First-principles data

We ran r2SCAN on the (10-10) surface plane of In₆PN₅ in No. 157 (10.9 Å film) and found that its electron affinity is 4.47 eV.
We ran r2SCAN on the (11-20) surface plane of SnSi₂Ge₃ in No. 156 (4.0 Å film, hydrogen-capped) and found that its electron affinity is 2.82 eV.
In the lab, Ta2O5 (phase not stated) shows an electron affinity of 3.3 eV. We ran SCAN on the (010) surface plane of tantalum pentoxide in No. 65 (6.6 Å film) and found that its electron affinity is 3.61 eV.
When an ultrathin sheet of Hf₂TiS₃Se₃ in No. 8 (2 layers) is calculated with rev-vdW-DF2, the electron affinity is 5.62 eV.
We ran PBE on a (11-20) film of AlN (about 8 Å thick) and found that its electron affinity is 2.95 eV.
We ran RPBE on the (100) surface plane of Sr₂HfSnO₆ in No. 87 (11.3 Å film) and found that its electron affinity is 2.64 eV.
When the (100) surface plane of SnSi₅ in No. 119 (5.9 Å film, hydrogen-capped) is calculated with LDA, the electron affinity is 3.64 eV.
We ran LDA on an ultrathin sheet of In₃Ga₃Se₂Te₄ in No. 8 (2 layers) (remark: doubtful) and found that its electron affinity is 4.32 eV.
In experiments on BN (cubic, F-43m), the electron affinity is -0.3 eV. We ran HSE06@PBE on the (11-20) surface plane of wurtzite boron nitride (5.1 Å film) and found that its electron affinity is 2.04 eV.
We ran PBEsol on the (110) surface plane of diamond (carbon) (3.8 Å film, hydrogen-capped) and found that its electron affinity is 1.07 eV.
When an ultrathin sheet of CdTeMoO₆ in No. 113 (1 layer) is calculated with PBE, the electron affinity is 5.05 eV.
When the (100) surface plane of ordered AlP₀.₆As₀.₄ in No. 44 (5.9 Å film) is calculated with PBEsol, the electron affinity is 5.22 eV.
We ran r2SCAN+D3(BJ) on an ultrathin sheet of HfSnS₄ in No. 10 (1 layer) and found that its electron affinity is 6.19 eV.
We ran r2SCAN on the (110) surface plane of zinc-blende aluminum phosphide in No. 216 (5.8 Å film) and found that its electron affinity is 5.12 eV.
When SiO2 (phase not stated) is measured, the electron affinity is 0.9 eV. When the (110) surface plane of orthorhombic tridymite (silica) in No. 20 (4.4 Å film) is calculated with PBEsol+D3, the electron affinity is 2.31 eV.
We ran optB86b-vdW on the (100) surface of BiSbSe3 in Pnma (17.4 Å film) and found that its electron affinity is 4.57 eV.
When the (001) surface plane of scheelite zirconium germanate (7.9 Å film) is calculated with HSE06@PBE, the electron affinity is 2.97 eV.
We ran PBE on the (11-20) surface plane of ordered CdSe₀.₅Te₀.₅ in No. 156 (8.9 Å film) and found that its electron affinity is 3.99 eV.
We ran PBEsol on an ultrathin sheet of SnPtS₄ and found that its electron affinity is 4.89 eV.
In experiments on HfO2 (phase not stated), the electron affinity is 2.5 eV. We ran HSEsol on the (001) surface plane of rutile hafnium oxide (8.1 Å film) and found that its electron affinity is 1.77 eV.
When a sheet of Sb2STe2 in R3m (1 layer) is calculated with LDA (remark: doubtful), the electron affinity is 4.24 eV.
When the (001) surface plane of germanium dioxide in No. 205 (7.1 Å film) is calculated with r2SCAN, the electron affinity is 6.36 eV.
Experimentally, SnS2 (P-3m1) has an electron affinity of 4.2 eV. When an ultrathin sheet of 1T-tin disulfide (1 layer) is calculated with PBE+D3(BJ), the electron affinity is 5.17 eV.
When SnSe (orthorhombic (GeS-type, Pnma)) is measured, the electron affinity is 4.03 eV ((100) face, photoemission plus optical absorption). When the (001) surface of rock-salt SnSe in Fm-3m (6.0 Å film) is calculated with HSE06, the electron affinity is 3.11 eV.
We ran HSE06@PBE on a sheet of In2SeS in P3m1 (1 layer) (remark: doubtful) and found that its electron affinity is 4.10 eV.
In experiments on GeTe (R3m), the electron affinity is 4.2 eV (2e+20 carriers per cm³, from Al-Al2O3-GeTe junction, tunnelling). We ran LDA on the (11-20) surface plane of alpha-germanium telluride (16.9 Å film) and found that its electron affinity is 4.39 eV.
We ran PBE0@PBE on the (11-20) surface plane of ordered AlP₀.₅Sb₀.₅ in No. 160 (8.3 Å film) and found that its electron affinity is 3.64 eV.
When the (110) surface of LaH3 in Fm-3m (11.7 Å film) is calculated with PBE+D3(BJ), the electron affinity is 1.79 eV.
We ran revPBE on the (11-20) surface plane of CaGaGeH in No. 156 (4.2 Å film) and found that its electron affinity is 3.34 eV.
When the (10-10) surface of Ge3Si in P63mc (6.9 Å film, hydrogen-capped) is calculated with PBEsol, the electron affinity is 3.57 eV.
When an ultrathin sheet of antimony telluride in No. 166 (3 layers) is calculated with LDA, the electron affinity is 4.63 eV.
When the (100) surface plane of BaTeS₂ in No. 113 (14.4 Å film) is calculated with PW91, the electron affinity is 4.07 eV.